compound & symmetry & system & theory & remark & result & measured \\
\hline
rhombohedral Ca3NiTiO6 & R-3c, no. 167 & - & rigid-ion Morse (force field) & - & volume 12 Å³ per atom & - \\
HfZrSi2O8 & I-4m2 & - & DFT-PBEsol & - & lattice constant a 6.597 Å; lattice constant c 5.971 Å & - \\
tetragonal NiMn & P4/mmm, no. 123 & copper atom occupying a nickel lattice site, 1/18 substitution & r2SCAN+rVV10 & doubtful: it includes the strain energy of another functional's geometry & substitution energy 0.1 eV & - \\
tetragonal Ba122 (101) surface & - & 3.8 Å thick film & DFT-PBE & doubtful & surface energy 1.1 J/m² & - \\
θ-tantalum nitride & P-6m2, no. 187 & - & rSCAN & - & density of states within about 0.4 eV of the Fermi level 0.040 states/eV per atom & - \\
trigonal Ga3AsSb2 (11-20) surface & P3m1, no. 156 & 6.3 Å thick film & DFT-PBEsol & - & ionization energy 4.7 eV & - \\
orthorhombic WRuO4 & Cmmm, no. 65 & in-plane biaxial strain of -2%, (010)-oriented, i.e. {110} in the tetragonal setting & DFT-r2SCAN & - & density of states within about 0.4 eV of the Fermi level 0.426 states/eV per atom & - \\
orthorhombic ZrSnGeSiO8 & Imm2, no. 44 & - & DFT-PBEsol & - & mean distance from Zr to its 6 nearest neighbours 2.063 Å & - \\
ReFe3 & - & (0001) film, about 10 Å thick ({0001} on the underlying hexagonal axes), with Ir for the outermost Fe & DFT-PBE & doubtful & density of states within about 0.2 eV of the Fermi level 0.875 states/eV per atom & - \\
rhombohedral NiAl (nickel monoaluminide) & R-3m, no. 166 & - & MACE-MPA-0 (machine-learned potential) & - & volume 12 Å³ per atom & NiAl (Pm-3m): volume = 11.96 Å³/atom (diffraction) \\
monoclinic ordered Ge0.25Sn0.25Si0.5O2 & P2/m, no. 10 & - & DFT-PBEsol & - & electron effective mass 0.30 electron masses & - \\
hexagonal MoIr (11-20) surface & P-6m2, no. 187 & 6.9 Å thick film & SCAN & - & calculated band gap 0.0 eV & bulk MoIr (Pmma): band gap = 0 eV (a metal, no gap) \\
GaSb (gallium antimonide) & - & (110)-oriented surface, 6.5 Å thick film & DFT-r2SCAN & - & mean distance to the nearest neighbour 2.650 Å; distance between the film's outermost nuclei 4.854 Å; shortest distance between two atoms 2.639 Å & - \\
trigonal ordered Sc0.5Ga0.5N (11-20) surface & P3m1, no. 156 & 10.2 Å thick film & DFT-PBE & - & surface energy 1.3 J/m² & - \\
monoclinic HfSi7C8 & Pm, no. 6 & neutral antisite silicon on the carbon sublattice (site 2 of 8), periodic cell with 32 atoms & DFT-r2SCAN & - & calculated widest gap near the Fermi level 0.866 eV; calculated gap between filled and empty levels 0.866 eV & - \\
Fe (iron) & - & (001) surface slab, ca. 14 Å thick, outermost iron exchanged for cobalt & DFT-r2SCAN & - & magnetic moment 2.4 μB per atom & - \\
willemite-II silicon nitride & - & aluminum atom occupying a silicon lattice site, 1/12 substitution & DFT-PBEsol & - & net spin moment of the cell 1 μB; largest spin moment on one atom 0.061 μB & - \\
GaBSb2 & P3m1 & - & DFT-PBE & - & density of states within about 0.4 eV of the Fermi level 0.102 states/eV per atom & - \\
monoclinic MgZnCdO3 & Cm, no. 8 & - & DFT-PBEsol & - & transverse speed of sound in a polycrystal 2.419 km/s; elastic Debye temperature 344.7 K & - \\
NbO2 (niobium dioxide) & - & neutral niobium vacancy in a sheet, Nb-rich, in-plane εxx = εyy = +1%, 36 atoms per cell & MACE-MPA-0 (machine-learned potential) & - & formation energy 3.8 eV & - \\
tetragonal Ga4BiSb3 & I4mm, no. 107 & - & DFT (LDA) & - & density of states within about 0.4 eV of the Fermi level 0.323 states/eV per atom; energy of mixing from GaBi and GaSb in the P4/nmm structure 1.922 meV/atom & - \\
trigonal HfZr2S6 (11-20) surface & P-3m1, no. 164 & 4.7 Å thick film & DFT-PBE & doubtful: it includes the strain energy of another functional's geometry & surface energy -0.1 J/m² & - \\
β-Pd2As & - & - & DFT-r2SCAN & - & formation energy -0.4 eV per atom & - \\
SnSiO4 & P21/c & (010) surface, 6.8 Å film & HSE06@PBE & - & ionization energy 9.2 eV & - \\
monoclinic ordered In0.6Al0.4P0.4As0.6 & Cm, no. 8 & - & PBE+D2 & - & calculated band gap 0.5 eV & - \\
tetragonal ordered Sc0.5In0.5N (001) surface & I41/amd, no. 141 & 6.8 Å thick film & DFT-PBEsol & - & surface energy 1.1 J/m² & - \\
cubic In4Sb3N & P-43m, no. 215 & - & MS2 & doubtful: it includes the strain energy of another functional's geometry & formation energy 0.2 eV per atom & - \\
4H-tin disulfide & - & two-dimensional structure, 1L & HSE06@PBE & - & ionization energy 7.3 eV & SnS2 (P-3m1): ionisation energy = 6.44 eV (single crystal, 300 K, slight surface contamination, possible band bending, XPS) \\
monoclinic ordered SbSBr0.25I0.75 & Pm, no. 6 & - & PBE+D3(BJ) & - & calculated widest gap near the Fermi level 1.500 eV; calculated gap between filled and empty levels 1.500 eV & - \\
hexagonal MoAl5 (10-10) surface & P6322, no. 182 & 12.8 Å thick film & DFT-PBE & - & work function 4.0 eV & - \\
SnPbSSe & - & two-dimensional structure & DFT-PBEsol & - & mean distance to the nearest neighbour 2.663 Å; height between the outermost atoms 2.889 Å; lattice constant a 5.967 Å; lattice constant b 5.970 Å; mean distance from Sn to its 3 nearest neighbours 2.742 Å; mean distance from Pb to its 3 nearest neighbours 2.863 Å & - \\
ilmenite-type zinc metagermanate & - & indium atom occupying a zinc lattice site, 1/8 substitution & DFT-PBE & - & lattice constant a 5.091 Å; lattice constant c 14.27 Å; mean distance from the doped site to its 3 nearest neighbours 2.131 Å; change in volume per atom 3.185 % & - \\